DFT results

In the lab, TlI (Cmcm) shows a band gap of 2.79 eV. PBE0 predicts that cubic TlI has a computed direct gap E_g^dir of 3.26 eV.
optB86b-vdW predicts that AuGa2 (space group Fm-3m) has an incompressibility of 73 GPa.
In experiments on PdGa (P213), the volume is 14.68 Å³/atom (295 K, diffraction). rev-vdW-DF2 gives B20 PdGa a volume of 15.0 Å³/atom.
r2SCAN+D4 gives MoOCl2 (space group C2/m) a spin contribution to the Mo magnetic moment of 0.34 μ_B.
As measured, Cd4P2I3 (Pbca) has a = 12.654, b = 12.89, c = 12.725 Å (diffraction, on the paper's own axes). SCAN predicts that Cd4P2I3 (space group Pbca) has a unit cell dimension a of 12.654 angstrom, a lattice parameter b of 13.002 angstrom and a unit-cell parameter c of 12.757 angstrom.
LC-ωPBE gives Cu2CoSnS4 (space group I-42m) (r2SCAN-optimized structure) a computed energy gap of 6.30 eV.
Experiment gives BaTiO3 (Pm-3m) a Young's modulus of 120 GPa (cubic, ceramic, above Tc), a C11 of 214 GPa (cubic) and a C12 of 140 GPa (cubic). Experiment gives BaTiO3 (P4mm) a shear modulus of 38 GPa (ceramic, 298 K, about 99% dense, ultrasonic) and a Poisson's ratio of 0.325 (298 K). r2SCAN+D4 predicts that cubic BaTiO3 has a G (polycrystalline average) of 121 GPa, a polycrystalline Young's modulus E of 298 GPa, an effective isotropic Poisson ratio of 0.229, a single-crystal elastic constant C11 of 321 GPa, a single-crystal elastic constant C12 of 114 GPa and a single-crystal elastic constant C13 of 114 GPa.
In the lab, CoAs3 (Im-3) shows a volume of 17.26 Å³/atom (diffraction). PBEsol, at 300 K with vibrations, on the crystal relaxed again in that predicts that skutterudite CoAs3 (space group Im-3) has a volume of 17.1 Å³/atom.
r2SCAN0 predicts that rhombohedral BiFeO3 has a computed direct gap E_g^dir of 4.90 eV.
HSE06+D3 gives CsHoZnTe3 (space group Cmcm) a formation enthalpy of -1.28 eV atom⁻¹.
In the lab, Tl2CdSnSe4 (I-42m) shows a = 8.049, c = 6.857 Å (polycrystal, powder X-ray diffraction). HSEsol predicts that Tl2CdSnSe4 (space group I-42m) has a unit cell dimension a of 8.004 angstrom and a unit-cell parameter c of 6.836 angstrom.
When La2O3 (C-form, Ia-3) is measured, the optical gap is 5.6 eV (film, onset of strong absorption, UV absorption edge). HSEsol predicts that hexagonal La2O3 has a computed direct gap E_g^dir of 5.29 eV.
B3LYP predicts that KCN (space group Pmmn) has a volume of 23.7 Å³/atom.
When MnFe2O4 (Fd-3m) is measured, the volume is 10.96 Å³/atom (diffraction). vdW-DF-cx gives spinel MnFe2O4 (space group Fd-3m) a volume of 10.4 Å³/atom.
Experimentally, LaB6 (Pm-3m) has a Young's modulus of 479 GPa (298 K), a Poisson's ratio of 0.2, a C11 of 453.3 GPa (single crystal, 300 K, sound velocity) and a C12 of 18 GPa (single crystal, 200 K, ultrasonic). r2SCAN+D4 predicts that LaB6 (space group Pm-3m) has a G (polycrystalline average) of 143 GPa, a polycrystalline Young's modulus E of 340 GPa, an effective isotropic Poisson ratio of 0.191, a single-crystal elastic constant C11 of 502 GPa, a single-crystal elastic constant C12 of 24.2 GPa and a single-crystal elastic constant C13 of 24.2 GPa.
In experiments on Mg2Ge (Fm-3m), a = 6.37 Å (C1). HSE06 gives antifluorite Mg2Ge (space group Fm-3m) a unit cell dimension a of 6.383 angstrom.
Experiment gives VPt3 (I4/mmm) a = 3.839, c = 7.796 Å (diffraction). PBEsol gives D022 VPt3 (space group I4/mmm) a unit cell dimension a of 3.840 angstrom and a unit-cell parameter c of 7.816 angstrom.
Experimentally, Na2O (Fm-3m) has a volume of 14.25 Å³/atom (diffraction). HSE06 predicts that Na2O (space group Fm-3m) has a volume of 14.0 Å³/atom.
In experiments on FeCr2O4 (Fd-3m), the bulk modulus is 203.3 GPa (chromite, spinel, single crystal, 298 K, adiabatic). optB88-vdW gives FeCr2O4 (space group Fd-3m) an incompressibility of 184 GPa.
In experiments on Ag2WO4 (Pnn2), the optical gap is 3.22 eV (at an unstated temperature, on a commercial sample). LC-ωPBE predicts that Ag2WO4 (space group Pnn2) (r2SCAN-optimized structure) has a computed energy gap of 8.29 eV.
Measurements on Tl3VS4 (I-43m) find a band gap of 1.76 eV (cubic, photoconductivity). r2SCAN+D4 predicts that Tl3VS4 (space group I-43m) has a computed energy gap of 2.16 eV.
As measured, NaSbS2 (alloy, Fm-3m) has a smallest direct gap of 2.0 eV (film, optical absorption). B3LYP gives monoclinic NaSbS2 (space group C2/c) (on the r2SCAN structure) a computed direct gap E_g^dir of 2.07 eV.
Experimentally, FeS2 (Pa-3) has a C44 of 109.4 GPa (cubic, single crystal). vdW-DF3-opt2 gives cubic FeS2 a single-crystal elastic constant C33 of 420 GPa, a single-crystal elastic constant C44 of 117 GPa and a single-crystal elastic constant C66 of 117 GPa.
PBE predicts that BaV6O11 (space group P63/mmc) has a volume of 10.9 Å³/atom.